(NH4)2C4O4 (P21/c); r2SCAN+rVV10; mean atomic volume: 8.4 Å^3/atom
Ag2Au5Al (Pbam); r2SCAN; mean atomic volume: 17.2 Å^3/atom
LaEuIr2B2N2 (P4mm); r2SCAN; mean atomic volume: 13.9 Å^3/atom
Hg3Te2I2 (C2/c); r2SCAN+rVV10; mean atomic volume: 35.3 Å^3/atom [experimental value: volume 34.77 Å³/atom (diffraction)]